DFT results

Crystal, Space group, System, Functional, Remark, Result, measured
copper indium oxide Cu₂InO₄, "I4₁/a, #88", -, r2SCAN+U+rVV10, -, volume per atom 10.2 Å^3/atom, -
barium calcium hydride BaCaH₄, "P2₁/m, #11", (111̄) face, r2SCAN, -, surface energy σ 0.39 J m⁻², -
BaPr2NiO5, P4/mbm, -, r2SCAN, 4f moments left out, magnetic moment per atom 0.00 μB per atom, -
Ti₅TaAlSnO(212), "Pmn2₁, #31", -, r2SCAN, -, surface energy σ 1.81 J m⁻², -
BaCaAl₄Si₄O₁₆, "P1̄, #2", -, r2SCAN, -, elastic shear modulus 33 GPa; modulus of elasticity 85 GPa, -
ThAgAsO, P4/nmm, -, r2SCANh, -, calculated band gap Eg 0.62 eV, -
cadmium tantalum oxide Cd₄Ta₂O₉, "P3̄c1, #165", -, r2SCAN, -, bulk modulus K 152 GPa, -
Li-Ir-Pt-In compound Li₅IrPt₄In₆, "F4̄3m, #216", (110) face, r2SCAN+rVV10, -, WF 3.80 eV, -
La5ThNbO12, P1, -, r2SCAN, -, volume per atom 15.9 Å^3/atom, -
γ-InSe(011̄8), "R3m, #160", -, r2SCAN+rVV10, may be polar, surface energy σ 0.54 J m⁻², -
RbSnBi, P63mc, -, r2SCAN+rVV10, -, volume per atom 40.1 Å^3/atom, -
Pt-In compound Pt₅In₃, "Pbam, #55", -, r2SCAN, -, volume per atom 16.9 Å^3/atom, -
niobium technetium oxide NbTcO₆, "P4̄2₁m, #113", -, r2SCAN+rVV10, -, density 4.98 g/cc; E_hull (compound itself excluded from the hull) 18 meV/atom; cohesive energy (E_coh) 5.86 eV/atom, -
MgSc₈SiS₁₀, "P1̄, #2", -, LDA, -, density 3.29 g/cc; E_hull (compound itself excluded from the hull) 69 meV/atom; DOS at EF 0.23 per eV per atom, -
chromium ruthenium germanide Cr₃Ru₂Ge₂, "P4/mmm, #123", -, r2SCAN, -, formation energy per atom -0.03 eV/atom, -
zinc beryllium telluride ZnBe₃Te₄, "P3m1, #156", -, HSE06, -, calculated band gap Eg 2.61 eV, -
calcium oxide CaO₂, "C2/c, #15", -, HSE06, -, "calculated smallest direct band-gap energy Eg,dir 5.32 eV", -
niobium boride Nb₂B, "I4/mcm, #140", (321) face, r2SCAN, -, surface energy σ 3.01 J m⁻², -
Ti3Al2Bi, P4/nmm, -, r2SCAN, the magnetic order is undecided, magnetic moment per atom 0.00 μB per atom, -
cadmium titanium telluride Cd₁₄TiTe₁₆, "P4̄2m, #111", (110) face, r2SCAN+rVV10, -, surface energy σ 0.41 J m⁻², -
Ba₇Ca₈Ni(O₂)₁₆, "P1, #1", -, PBE0, -, formation energy per atom -1.83 eV/atom, -
Na₂CuZnAl₃Si₂(001), "Imm2, #44", -, r2SCAN, -, surface energy σ 0.28 J m⁻², -
Cd₃In₃As₂PSe₃, "Pmm2, #25", -, r2SCAN, -, volume per atom 28.2 Å^3/atom, -
Ta-Rh-Zn compound TaRh₆Zn₅, "Cmmm, #65", -, r2SCAN, -, density 11.37 g/cc; E_hull (compound itself excluded from the hull) -10 meV/atom; cohesive energy (E_coh) 4.58 eV/atom; DOS at EF 0.36 per eV per atom, -
Na2Ti4O9, P-3c1, -, HSE06, -, calculated band gap Eg 4.80 eV, -
K-Th-Pt compound KThPt₄, "R3̄m, #166", -, r2SCAN, -, elastic shear modulus 40 GPa; modulus of elasticity 108 GPa, -
Ba3In2O5Cl2, I4/mmm, -, r2SCAN+rVV10, -, magnetic moment per atom 0.00 μB per atom, -
zirconium tin oxide ZrSn₂O₆, "P3̄1m, #162", -, HSE06, -, "calculated smallest direct band-gap energy Eg,dir 5.12 eV; calculated Eg (with SOC) 5.12 eV; density 6.46 g/cc; E_hull (compound itself excluded from the hull) 100 meV/atom", -
lanthanum lutetium sulfide LaLuS₃, "Pnma, #62", -, r2SCAN, -, magnetic moment per atom 0.00 μB per atom, -
silver tantalum vanadium oxide AgTa₃V₂O₁₃, "R3̄c, #167", -, r2SCAN+rVV10, -, magnetic moment per atom 0.00 μB per atom, -
α-BeBr₂, -, -, HSE06+D3, -, volume per atom 25.9 Å^3/atom, volume 26.77 Å³/atom (diffraction)
chromium vanadium fluoride CrV₅F₂₄, "P1̄, #2", -, PBE0, -, volume per atom 14.6 Å^3/atom, -